Calculated properties

Crystal  Symmetry  System  Method  Remark  Result  experiment
rhombohedral Y₂MgP₂Br₂  R3m, #160  -  LDA  -  ΔHf -1.4 eV/atom  -
C  Fd-3m  +1% biaxial strain in the (001) plane  PBE+D3(BJ)  -  energy difference ΔE with respect to the unstrained lattice 3.942 meV per atom; ⟨σ∥⟩ (tension positive) 11.23 GPa  -
tetragonal Sr₂PbHfO₆  P4/mmm, #123  -  PBEsol  -  electron effective mass 0.22 m₀  -
tetragonal Fe₂Co₃Ni₃  P4̄m2, #115  -3% biaxial strain in the (001) plane  MEAM (force field)  -  average volume per atom 11 Å³ per atom  -
orthorhombic ordered GeS₀.₇₅Se₀.₂₅  Imm2, #44  -  PBE0@PBE  -  theoretical energy gap 1.3 eV  -
tetragonal PtS  -  +1.5% biaxial strain in the (001) plane  PBE  -  energy difference ΔE with respect to the unstrained lattice 3.996 meV per atom; ⟨σ∥⟩ (tension positive) 2.279 GPa  -
ScAlN2  R-3m  -  SevenNet-0 (machine-learned potential)  -  average volume per atom 10 Å³ per atom  -
HfZrO4  Pmmn  -  PW91  -  theoretical energy gap 4.1 eV  -
orthorhombic ScGdCuO₄  Cmcm, #63  -  MACE-MPA-0 (machine-learned potential)  -  average volume per atom 12 Å³ per atom  -
rock-salt PbSe  Fm3̄m, #225  -  rev-vdW-DF2  -  isotropic shear modulus μ (Hill approximation) 28.66 GPa; Hill-averaged Young's modulus 72.25 GPa; elastic modulus C11 129.8 GPa; elastic modulus C12 10.49 GPa; elastic modulus C44 16.69 GPa  shear modulus = 25.9 GPa (clausthalite), Young's modulus = 64.3 GPa (polycrystal, resonant ultrasound spectroscopy), C11 = 117.8 GPa (cubic, single crystal, 298 K), C12 = 19 GPa (300 K), C44 = 15.9 GPa (300 K)
trigonal ordered PbSi₀.₅Ge₁.₅  P3m1, #156  +2% biaxial strain in the (0001) plane  PBE  -  average DOS within approximately ±0.2 eV of the Fermi level 0.179 states/eV per atom; ⟨σ∥⟩ (tension positive) 1.470 GPa  -
tetragonal CoSi₂  I4/mmm, #139  -  PBE  -  ΔHf 0.0 eV/atom  CoSi2 (Fm-3m): formation enthalpy = -103 kJ/mol
trirutile MgTa₂O₆  -  at 8 GPa  PBEsol  -  theoretical energy gap 3.0 eV  MgTa2O6 (P42/mnm) at ambient pressure: band gap = 4.28 eV (absorption edge in optical transmission)
tetragonal HfZr₂N₃  I4/mmm, #139  -  PBEsol  -  average volume per atom 12 Å³ per atom  -
BC2N  P2221  -0.8% biaxial strain in the (010) plane  GW (G0W0@PBEsol)  -  theoretical energy gap 3.5 eV  unstrained BC2N (phase not stated): band gap = 2.0 eV
Co5Pt3Ni2  P4/mmm  -  PBEsol  -  ΔHf 0.0 eV/atom  -
monoclinic Ga₅AlP₅As  Cm, #8  +0.5% biaxial strain in the (001) plane  GFN1-xTB (tight binding)  -  energy difference ΔE with respect to the unstrained lattice 0.372 meV per atom; ⟨σ∥⟩ (tension positive) 0.519 GPa  -
tetragonal Sn₂PbSi₅  P4̄2m, #111  -  SevenNet-0 (machine-learned potential)  without LO-TO splitting  highest phonon wavenumber at q = 0 (without LO–TO splitting) 393 cm^-1  -
AlSb  Cmcm  -1.5% uniaxial strain along [010]  PBEsol  -  first-shell Sb bond distance (max.) 2.853 angstrom; strain averaged over the two transverse directions 0.443 %  -
orthorhombic MnFe₃Co₂Ni₂  Fmmm, #69  +2% biaxial strain in the (001) plane  r2SCAN  -  total magnetic moment per atom 2.2 Bohr magnetons per atom  -
monoclinic GaVS₂Se₂  Pm, #6  +2.4% shear strain between [001] and [010]  PBE+D3(BJ)  -  average DOS within approximately ±0.2 eV of the Fermi level 0.485 states/eV per atom; electron spin polarization in an energy window around EF 18.09 %; energy difference ΔE with respect to the unstrained lattice 1.192 meV per atom; shear stress σs 0.798 GPa  -
tetragonal SbO₂Br  P4/mmm, #123  -  MACE-MPA-0 (machine-learned potential)  -  bulk modulus B0 76 GPa  -
monoclinic InAlO₃  Cm, #8  -3% biaxial strain in the (001) plane, other dimensions held  revPBE+D3  -  energy difference ΔE with respect to the unstrained lattice 14.52 meV per atom; ⟨σ∥⟩ (tension positive) -6.822 GPa  -
cubic YS  Fm3̄m, #225  on the lattice of LaS  PBEsol  -  theoretical energy gap 0.0 eV  unstrained YS (Fm-3m): band gap = 0 eV (a metal, no gap)
demicheleite-(Cl) (BiSCl)  Pnma, #62  -  PBE+D3(BJ)  -  average volume per atom 25 Å³ per atom  volume = 25.33 Å³/atom (diffraction)
rock-salt TaC  Fm-3m  +1.5% uniaxial strain along [111], other dimensions held  LDA  -  theoretical energy gap 0.0 eV  -
monoclinic Lu₄AlNbO₁₀  Cc, #9  -  r2SCAN  -  theoretical direct gap Eg,dir 3.947 eV  -
Ca2NH  P-3m1  -2% uniaxial strain along [0001]  PET-OMat-S+D3(BJ) (machine-learned potential)  -  energy difference ΔE with respect to the unstrained lattice 2.189 meV per atom; uniaxial stress (+ tensile, − compressive) -2.247 GPa  -
orthorhombic LaSn₂  Cmce, #64  -  PBEsol  -  ΔHf -0.6 eV/atom  -
orthorhombic ordered Sc₀.₅Ga₀.₅N  Pmmn, #59  on the lattice of ScInN2  HSE03  -  theoretical energy gap 2.0 eV  -
Sc2InGaSe6  P-3m1  -  PBE  -  ΔHf -0.9 eV/atom  -
tetragonal Ba₂CaWO₆  I4/m, #87  -1.2% biaxial strain in the (110) plane  PBE  -  energy difference ΔE with respect to the unstrained lattice 3.547 meV per atom; ⟨σ∥⟩ (tension positive) -3.211 GPa  -